ordered W0.5Mo0.5Se3 [P4mm] by r2SCAN (remark: doubtful) -> average DOS within approximately ±0.2 eV of the Fermi level 0.277 states/eV per atom
WS2 [P63/mmc], +2.4% biaxial strain in the (0001) plane, other dimensions held by optB86b-vdW -> E_strain 17.95 meV atom⁻¹, average of the two in-plane principal stresses (tension taken as positive) 6.521 GPa
YSc3AlN5 [Cm], biaxially strained by -1% in the (010) plane by SCAN -> calculated smallest direct gap 1.403 eV
LuV4P2 [P4_2/mnm] by PBE -> net magnetic moment μ 0.00 Bohr magnetons per atom
Li4WO4 [I4/m] by PBEsol -> atomic volume 10.1 Å³/atom
Fe4P [Pm-3m] by PBE -> net magnetic moment μ 1.96 Bohr magnetons per atom
NaSr3BiO6 [R-3c], -1.2% uniaxial strain along [1-100] by PBE0@PBE -> calculated bandgap 4.01 eV
ordered ZnSe0.5Te0.5 [P-4m2], biaxially strained by +1% in the (100) plane by PBE0 -> calculated bandgap 2.53 eV; vs experiment: unstrained ZnSe0.5Te0.5 (alloy, F-43m): band gap 2.3 eV
NbZrSi2O8 [I-4m2] by SevenNet-0 (machine-learned potential) -> elastic tensor component C44 76.02 GPa
copper thiochromite [P2/m] by LDA -> net magnetic moment μ 0.72 Bohr magnetons per atom; vs experiment: CuCr2S4 (Fd-3m): saturation moment per atom 0.6571 μB (polycrystal, 4.2 K, pendulum magnetometer)
Mn2Fe3PtNi4 [P4mm] by MACE-MPA-0 (machine-learned potential) -> bulk elastic modulus 145 GPa
In2AlP2As [P3m1], under biaxial strain of +3% in the (0001) plane, other dimensions fixed by PBE -> me* 0.04 m_0
VNiP [F-43m], sheared by +1.2% between the [001] and [110] axes by LDA -> average DOS within approximately ±0.2 eV of the Fermi level 0.893 states/eV per atom, average Fermi velocity 1.775 10⁵ m/s, spin polarization P close to the Fermi level 57.44 %, largest local spin magnetic moment μ_spin 1.429 μ_B
MgZrTiO5 [Amm2], sheared by +4.5% between the [100] and [010] axes by PBEsol -> calculated smallest direct gap 3.122 eV
cubic antiperovskite Fe3ZnC, biaxially strained by +0.8% in the (001) plane by PBEsol -> atomic volume 10.5 Å³/atom
B2PSb [R3m], at 8 GPa by LDA -> lowest Γ-point phonon frequency excluding acoustic modes (imaginary reported as negative) 144.1 cm⁻¹
CoFePt3Ni3 [P-4m2] by MACE-MPA-0 (machine-learned potential) -> ΔHf -0.12 eV per atom
Ta3Nb2VN6 [P-6], +0.5% uniaxial strain along [0001] by PBE -> atomic volume 11.2 Å³/atom
SrCaTa2O6 [Imm2] by r2SCAN -> lattice constant a 5.655 Å, b 7.949 Å, c lattice constant 5.682 Å, density 7.614 g/cm3, average nearest-neighbor distance 2.120 Å, d_min(Sr–first shell) 2.525 Å
TiReS3Te [P3m1] by PBE+D3(BJ) -> atomic volume 19.7 Å³/atom
CuAl2O4 [Fd-3m] by PBEsol -> density 4.565 g/cm3, average nearest-neighbor distance 1.918 Å, lattice constant a 8.084 Å, avg. NN distance at the Cu site (4 neighbors) 1.949 Å; vs experiment: density 4.55 g/cm³ (spinel, X-ray density), a = 8.079 Å (X-ray diffraction)
Cd2WMoO8 [P2], -2.4% uniaxial strain along [001] by PBE+rVV10L (remark: doubtful) -> orientationally averaged effective hole mass (harmonic average) 1.105 m_0
BeAu2SiC2 [P-6m2], constrained to the BeAg2SiC2 lattice by rev-vdW-DF2 -> average DOS within approximately ±0.2 eV of the Fermi level 0.369 states/eV per atom
mercuric telluride [P3_221] by GW (G0W0 from PBEsol) -> calculated smallest direct gap 1.252 eV; vs experiment: HgTe (zincblende, F-43m): band gap 0.0 eV (298 K, zero-gap, direct)
Fe3Co3Mg2C2 [P4mm] by PBEsol -> lattice constant a 3.752 Å, c lattice constant 7.513 Å, density 6.548 g/cm3, average nearest-neighbor distance 2.023 Å, d_min(Co–first shell) 1.869 Å, maximum first-shell bond length around cobalt 1.882 Å
Nb2CN [R-3m], -1% biaxial strain in the (10-10) plane by PBEsol -> (10-10) out-of-plane strain 0.677 %
SbScSe2Te [R3m] by PBE+D3(BJ) -> density 5.729 g/cm3, average nearest-neighbor distance 2.790 Å, lattice constant a 3.983 Å, c lattice constant 28.62 Å, avg. NN distance at the Sc site (6 neighbors) 2.814 Å
In3AlSb2As2 [C2] by r2SCAN -> atomic volume 30.1 Å³/atom
InGa2P2As [Imm2] by PBEsol -> lattice constant a 3.980 Å, b 3.997 Å, c lattice constant 17.06 Å, density 4.787 g/cm3, average nearest-neighbor distance 2.416 Å
TiWCo6 [P-6m2] by PBEsol -> atomic volume 11.0 Å³/atom
HfMoO5 [I4mm], under 5 GPa by PBEsol -> atomic volume 18.3 Å³/atom
As2PCl [P3m1] by PBE+D3(BJ) -> ΔHf -0.05 eV per atom